First-principles data

According to HSE06+D3, Heusler SnMnRh2 has a cell volume per atom of 14.7 Å³ per atom. Experiment gives SnMnRh2 (Fm-3m) a volume of 15.20 Å³/atom (diffraction).
According to rev-vdW-DF2, Ag2Sc (I4/mmm) has a cell volume per atom of 18.5 Å³ per atom.
At the r2SCAN+rVV10 level, covellite CuS (P63/mmc) shows a cell volume per atom of 16.6 Å³ per atom. Experiment gives it a volume of 17.01 Å³/atom (diffraction).
According to vdW-DF-cx, Nb3Ir (Pm-3n) has a cell volume per atom of 16.8 Å³ per atom. As measured, it has a volume of 16.89 Å³/atom (diffraction).
According to HSE06, 1T-PtS2 (remark: it relaxed far from the starting structure) has a cell volume per atom of 22.9 Å³ per atom. When PtS2 (P-3m1) is measured, the volume is 18.26 Å³/atom (diffraction).
According to revPBE, CsCl-type AuTm (Pm-3m) has a cell volume per atom of 22.9 Å³ per atom. In experiments on AuTm (Pm-3m), the volume is 21.80 Å³/atom (diffraction).
According to PBEsol, hcp Cd (P63/mmc) has a cell volume per atom of 20.9 Å³ per atom. In experiments on it, the volume is 21.59 Å³/atom (diffraction).
According to PBE, BaHgS2 (Pmc21) has a cell volume per atom of 28.9 Å³ per atom. Measurements on BaHgS2 (Pmc21) find a volume of 27.86 Å³/atom (296 K, diffraction).
At the SCAN level, B3 MgS shows a cell volume per atom of 22.5 Å³ per atom. When MgS (Fm-3m) is measured, the volume is 17.61 Å³/atom (diffraction).
At the revPBE+D3 level, lakargiite (ZrCaO3) shows a cell volume per atom of 12.9 Å³ per atom. Experiment gives it a volume of 12.87 Å³/atom (diffraction).
According to r2SCAN+rVV10, blue bronze Mo10K3O30 has a cell volume per atom of 13.8 Å³ per atom. In the lab, Mo10K3O30 (C2/m) shows a volume of 14.08 Å³/atom (diffraction).
At the r2SCAN+rVV10, at 300 K with vibrations level, cubic LiI shows a cell volume per atom of 27.8 Å³ per atom. Measurements on it find a volume of 27.00 Å³/atom (diffraction).
At the B3LYP level, Ca4GdO10B3 (Cm) shows a cell volume per atom of 12.8 Å³ per atom. Experimentally, it has a volume of 12.49 Å³/atom (diffraction).
At the vdW-DF-cx level, Ta4AlC3 (P63/mmc) shows a cell volume per atom of 12.7 Å³ per atom. Experimentally, it has a volume of 12.64 Å³/atom (293 K, diffraction).
At the PBEsol level, TaPbSe2 (P-6m2) shows a cell volume per atom of 23.7 Å³ per atom. In the lab, it shows a volume of 23.96 Å³/atom (diffraction).
According to PBE+D3, hexagonal LaBr3 (P63/m) has a cell volume per atom of 30.6 Å³ per atom. Experimentally, it has a volume of 30.98 Å³/atom (diffraction).
According to r2SCAN+D3, body-centered cubic Nb has a cell volume per atom of 17.7 Å³ per atom. Measurements on it find a volume of 18.07 Å³/atom (diffraction).
At the BLYP level, perovskite MnGdO3 shows a cell volume per atom of 12.3 Å³ per atom. As measured, it has a volume of 11.59 Å³/atom (diffraction).
According to SCAN, CeS (Fm-3m) has a cell volume per atom of 24.1 Å³ per atom. When CeS (Fm-3m) is measured, the volume is 24.11 Å³/atom (diffraction).
According to revPBE, AuLa (Pnma) has a cell volume per atom of 28.6 Å³ per atom.
At the PBE level, UB4 (P4/mbm) shows a cell volume per atom of 9.8 Å³ per atom. Measurements on UB4 (P4/mbm) find a volume of 9.97 Å³/atom (diffraction).
According to LDA, Pb2Nb2O15Se4 (C2/c) has a cell volume per atom of 14.8 Å³ per atom. In experiments on it, the volume is 15.45 Å³/atom (293 K, diffraction).
At the revPBE level, CdCl2 (R-3m) (remark: it relaxed far from the starting structure) shows a cell volume per atom of 36.0 Å³ per atom. Measurements on it find a volume of 24.94 Å³/atom (diffraction).
According to LAK, chalcopyrite AlCuS2 has a cell volume per atom of 19.1 Å³ per atom. Measurements on AlCuS2 (I-42d) find a volume of 18.57 Å³/atom (diffraction).